DFT results

## monoclinic O2Zr [P2_1/c, #14], -4.5% biaxial strain in (001), no Poisson relaxation
HSE06@PBE results
calculated band gap: 5.77 eV
measured: unstrained O2Zr (P21/c): band gap 5.5 eV

## Ba2Cl2N2Si [C2/m, #12], at 2 gigapascals
HSE06@PBE results
calculated band gap: 3.93 eV

## GeS, 2D sheet
LDA results
calculated band gap: 2.38 eV

## ClPRb4 [P-6m2, #187], constrained to the Cs4PCl lattice
PBEsol results
calculated band gap: 0.00 eV

## ordered Sc0.75Al0.25N [P2/c, #13]
PBEsol results
calculated band gap: 0.24 eV

## Al2Ru [I4/mmm, #139], at 4 gigapascals
PBEsol results
calculated band gap: 0.00 eV
measured: Al2Ru (Fddd) at ambient pressure: band gap 0.3 eV (polycrystal, 95% dense, Arrhenius fit of resistivity above 500 K)

## AlSb
HSE06 results
calculated band gap: 1.74 eV
measured: band gap 1.63 eV (300 K)

## AuIn2 [R3m, #160], +1.5% uniaxial deformation along [0001]
PBE results
calculated band gap: 0.00 eV
measured: unstrained AuIn2 (Fm-3m): band gap 0 eV (a metal, no gap)

## N5Nb4V [C2/m, #12]
HSE06 results
remark: not the ground state
calculated band gap: 0.00 eV

## PtS4Sn [P-3m1, #164], ε_biax = +2.25% in the (0001) plane
GW (G₀W₀@PBE) results
calculated band gap: 0.86 eV

## NbO6RuSr2 [P4/mbm, #127]
PBE results
calculated band gap: 0.00 eV

## ordered MoS1.75Se0.25 [Pm, #6], +1.5% uniaxial deformation along [010]
HSE06@PBE results
calculated band gap: 1.21 eV

## OPb2S [P-4m2, #115]
LDA (VWN) results
remark: doubtful: the gap is so narrow that the bands may be crossed or inverted
calculated band gap: 0.10 eV

## Nb2O8Pb3 [C2, #5], constrained to the Pb3V2O8 lattice
HSE06 results
calculated band gap: 4.18 eV
measured: unstrained Nb2O8Pb3 (phase not stated): band gap 2.72 eV

## ordered Sn1.5Ge0.5SiN4 [Pm, #6], +3% biaxial strain in (001), no Poisson relaxation
PBEsol results
calculated band gap: 0.97 eV

## GeO5W [Pmma, #51], +1.5% uniaxial deformation along [100]
PBEsol results
calculated band gap: 0.00 eV

## Ni2Pd [Immm, #71], +1.5% uniaxial deformation along [001]
rSCAN results
calculated band gap: 0.00 eV

## 4H-CSi [P6_3mc, #186], ε_biax = -2.4% in the (0001) plane
PBE0 results
calculated band gap: 3.91 eV
measured: unstrained CSi (4H, P63mc): band gap 3.26 eV (indirect)

## Hf2Rh3Zn3 [P4mm], +1.5% biaxial strain in the (001) plane, other dimensions held
PBE results
calculated band gap: 0.00 eV

## In2GaAs3 [Imm2], on the lattice of In2GaSb3
HSEsol results
calculated band gap: 0.00 eV

## CsTlIF2 [Imm2]
HSE06@PBE results
calculated band gap: 2.76 eV

## glaserite-type K1.5Na0.5SeO4
r²SCAN results
calculated band gap: 4.70 eV

## AlN [Fm-3m]
HSE03 results
calculated band gap: 5.72 eV
measured: AlN (hexagonal, P63mc): band gap 6.28 eV (0 K)

## CrO4Ta [Pmn2_1, #31], FM
PBEsol results
remark: doubtful: the gap is so narrow that the bands may be crossed or inverted
calculated band gap: 0.09 eV
measured: CrO4Ta (alloy, P42/mnm): band gap 2.82 eV (UV-vis diffuse reflectance)